Simulation summary

Calculations on Ta substituting for Ti in C54 TiSi2 (space group Fddd) (under -3% of biaxial strain in the (010) plane, 1 in 12) with GGA-PBE yield an a of 4.663 angstrom, a b-axis lattice constant of 8.302 angstrom, a unit-cell parameter c of 8.327 angstrom, a doped-site bond distance d_avg, averaged over the 10 nearest neighbours of 2.662 angstrom and an atomic volume change ΔΩ/Ω0 of 0.173 %. With LAK, we obtain for CdAuP3 (space group C2/m) a mean density of states in a window of roughly ±0.4 eV centred on EF of 0.218 states/eV per atom. With HSE06+D3(BJ), we obtain for gallium substituting for aluminum (GaAl) (4-fold site) in rhombohedral Al2NP (space group R3m, rhombohedral) (site fraction 1/26) a computed maximum gap around the Fermi energy of 0.222 eV and a computed E_LUMO − E_HOMO of 0.222 eV. Calculations on the (10-10) surface of CdS (space group P63mc) (10.9 Å film) with TPSS yield an ionization potential of 5.76 eV. When CdS (phase not stated) is measured, the ionisation energy is 7.26 eV (photothreshold). With HSE06@PBE, we obtain for the (10-10) surface of GaAl5N6 (space group P31m) (14.1 Å film) an ionization potential of 6.77 eV. With r²SCAN, we obtain for lithium substituting for gold (LiAu) in beta-Ti3Au (space group Pm-3n, cubic) (site fraction 1/8) an energy of substitution of 3.11 eV. With r²SCAN+D3(BJ), we obtain for the (100) facet of tetragonal BaLi2GeS4 (space group I-42m, tetragonal) (13.4-Å-thick slab) an EA of 3.74 eV. Calculations on BaSrTi2O6 (space group Cm) with GGA-PBE yield an a of 5.670 angstrom, a b-axis lattice constant of 5.650 angstrom, a unit-cell parameter c of 8.009 angstrom and an angle β between the conventional lattice vectors a and c of 90.31 °. Calculations on tungsten substituting for hafnium (WHf) in C15 HfZn2 (space group Fd-3m, cubic) (site fraction 1/8) with LDA yield a mean density of states in a window of roughly ±0.4 eV centred on EF of 0.853 states/eV per atom. With r²SCAN, we obtain for a neutral vacancy on the sulfur sublattice (VS) in orthorhombic CrSBr (space group Pmmn, orthorhombic) (36-atom simulation cell) a total spin moment per cell of 38 Bohr magnetons and a max. atomic spin moment ms of 3.099 Bohr magnetons. Calculations on the (100) surface of costibite CoSbS (space group Pmn21) (3.6 Å film) with GGA-PBE yield a computed VBM–CBM gap of 0.23 eV. Experiment gives bulk CoSbS (Pbca) a band gap of 0.69 eV (polycrystal, Arrhenius slope of the intrinsic resistivity above 700 K). Calculations on SnGeP4O14 (space group P1) with GGA-PBE yield an a of 5.009 angstrom, a b-axis lattice constant of 6.794 angstrom and a unit-cell parameter c of 8.460 angstrom.